Q: What does MACE-MPA-0 (machine-learned potential) give for In3PAs2 (space group C2221)?
A: The formation energy per atom is -0.2 eV/atom.

Q: What does PET-OMat-S (machine-learned potential) give for GaP (space group R-3m)?
A: The formation energy per atom is -0.3 eV/atom.
Experiment gives GaP (sphalerite, F-43m) a formation enthalpy of -24.4 kcal/mol (298 K, dissociation pressure).

Task: estimate the PBEsol result for Li12Ga4SO11 (space group Amm2).
Answer: formation energy per atom -1.7 eV/atom

Task: estimate the SevenNet-l3i5 (machine-learned potential) result for MgHgZn2S4 (space group P3m1) (P3m1 order with 10% unlike pairs).
Answer: formation energy per atom -0.8 eV/atom

Q: What does PBEsol give for GeGaInTe4 (space group I-4m2)?
A: The formation energy per atom is -0.1 eV/atom.

Task: estimate the PET-OMat-S (machine-learned potential) result for Pb7Se6Te (space group C2/m).
Answer: formation energy per atom -0.5 eV/atom

Task: estimate the rev-vdW-DF2 result for MoSeTe (space group P63mc).
Answer: formation energy per atom -0.4 eV/atom

Q: What does MS2 give for ordered Ga0.5Al0.5Sb (space group Pmc2_1) (remark: doubtful: it includes the strain energy of another functional's geometry)?
A: The formation energy per atom is -0.2 eV/atom.

Q: What does PBE give for PtPd2CoSi4 (space group Pm)?
A: The formation energy per atom is -0.6 eV/atom.

Task: estimate the SCAN result for B20 RuGe (remark: doubtful: it includes the strain energy of another functional's geometry).
Answer: formation energy per atom -0.3 eV/atom

Task: estimate the PBEsol result for LiSbSe2 (space group Cm).
Answer: formation energy per atom -0.6 eV/atom

Q: What does PBE give for IrCoAl2 (space group P4/mmm)?
A: The formation energy per atom is -0.8 eV/atom.

Task: estimate the PBE result for WPI (space group P-6m2) (remark: doubtful: it includes the strain energy of another functional's geometry).
Answer: formation energy per atom 0.4 eV/atom

Q: What does r2SCAN give for orthorhombic PtSi (space group Pnma) (remark: doubtful: it includes the strain energy of another functional's geometry)?
A: The formation energy per atom is -0.7 eV/atom.
Experiment gives it a formation enthalpy of -120 kJ/mol (298.15 K).

Q: What does SevenNet-l3i5 (machine-learned potential) give for BaPbZr2O6 (space group P4/mmm)?
A: The formation energy per atom is -2.8 eV/atom.

Task: estimate the MACE-MPA-0 (machine-learned potential) result for Hf3NbC4 (space group R-3m).
Answer: formation energy per atom -0.9 eV/atom

Q: What does PET-OMAD-S+D3(BJ) (machine-learned potential) give for SnTiS4 (space group P-3m1)?
A: The formation energy per atom is -1.0 eV/atom.

Task: estimate the PBE result for PdGa2 (space group I4/mcm).
Answer: formation energy per atom -0.4 eV/atom

Task: estimate the MACE-MPA-0 (machine-learned potential) result for SrCaHf2O6 (space group I-42m).
Answer: formation energy per atom -3.5 eV/atom

Q: What does PBEsol give for Fe3AlH (space group Pm-3m)?
A: The formation energy per atom is -0.2 eV/atom.

Q: What does r2SCAN give for rocksalt SnSb (space group Fm-3m)?
A: The formation energy per atom is 0.0 eV/atom.

Q: What does PBEsol give for PtZnSeTe (space group P4/mmm)?
A: The formation energy per atom is -0.2 eV/atom.

Q: What does PET-OMAD-S (machine-learned potential) give for CdCu3S2Se2 (space group P3m1)?
A: The formation energy per atom is -0.2 eV/atom.

Q: What does SevenNet-0 (machine-learned potential) give for Sr2SnRuO6 (space group I4/m)?
A: The formation energy per atom is -2.0 eV/atom.

Task: estimate the PBE result for Al4GeO8 (space group C2/m) (remark: doubtful: it includes the strain energy of another functional's geometry).
Answer: formation energy per atom -2.6 eV/atom

Task: estimate the PBEsol result for Pb2AlTaO6 (space group P4/mmm) (remark: doubtful: it includes the strain energy of another functional's geometry).
Answer: formation energy per atom -2.4 eV/atom

Q: What does PBE+D3 give for CdHgZn2S4 (space group P3m1)?
A: The formation energy per atom is -0.7 eV/atom.

Q: What does PBE give for HoNi2GeC (space group Cmcm)?
A: The formation energy per atom is -0.4 eV/atom.

Task: estimate the LDA result for moissanite-6H (SiC) (started as P63mc (form 1)).
Answer: formation energy per atom -0.3 eV/atom
In experiments on it, the formation enthalpy is -65.2 kJ/mol (6H, 298 K).

Task: estimate the PBE+U result for BeCoCrO4 (space group Pnma).
Answer: formation energy per atom -2.2 eV/atom

Task: estimate the PBEsol result for PdCoPt3Ni3 (space group P-4m2).
Answer: formation energy per atom 0.0 eV/atom

Q: What does AM05 give for NiMnSb (space group I-4m2) (remark: not the ground state; doubtful: it includes the strain energy of another functional's geometry)?
A: The formation energy per atom is 0.0 eV/atom.